Simulation summary

AlB2-type magnesium diboride [P6/mmm] by TM → calculated band-gap energy 0.00 eV [experiment: band gap = 0 eV (a metal, no gap)]
Co4Mn2GaSi [P4/mmm], 1/1 superlattice by PET-OMat-S (machine-learned potential) → formation energy -0.36 eV per atom
MnCo2Sn [Fm-3m] by HSE06 hybrid DFT → density of states within about 0.4 eV of the Fermi energy 0.521 states/eV per atom, spin polarisation near the Fermi level -43.96 %, largest local spin magnetic moment μ_spin 3.776 μ_B [experiment: ordered moment = 3.6 μB (L2_1, for Mn)]
lanthanum lutetium oxide [P2/c], 2/2 superlattice by TPSS (remark: doubtful: it includes the strain energy of another functional's geometry) → formation energy -3.51 eV per atom
TaFe2Pt [P4/mmm] by PET-OMat-S (machine-learned potential) → c44 142.2 GPa, Poisson's ratio νH in the Hill approximation 0.151, longitudinal wave velocity of the polycrystalline aggregate 3.738 km s⁻¹, S-wave velocity of the polycrystalline material 2.397 km s⁻¹, Debye temperature (elastic) 328.1 K
gadolinium(III) hydride [P63/mmc] by WC → calculated band-gap energy 0.00 eV [experiment: GdH3 (P-3c1): optical gap = 2.55 eV (at an unstated temperature, by optical transmission, on a film)]
ZnCd5Se2Te4 [P3m1] by CAM-B3LYP → calculated band-gap energy 3.60 eV
CuCNSe [R3m] by r2SCAN meta-GGA → formation energy 0.23 eV per atom
LuCuSi [P63/mmc] by WC (remark: doubtful: it includes the strain energy of another functional's geometry) → formation energy -0.66 eV per atom
SnSi2Ge2C [Pc], 2 + 2 superlattice by r2SCAN meta-GGA → crystallographic density Dx 4.774 g/cc, average nearest-neighbor distance 2.159 Å, unit-cell parameter a 5.400 Å, cell parameter along the b axis 7.485 Å, c-axis length 12.60 Å, lattice parameter β (conventional cell) 114.9 degrees
Ni4In3Sn3 [P2/m], 1/1 superlattice by HSE06 hybrid DFT → atomic volume 17.8 Å^3/atom
HfNbCSe [P-6m2] by DFT-LDA → density of states within about 0.4 eV of the Fermi energy 0.364 states/eV per atom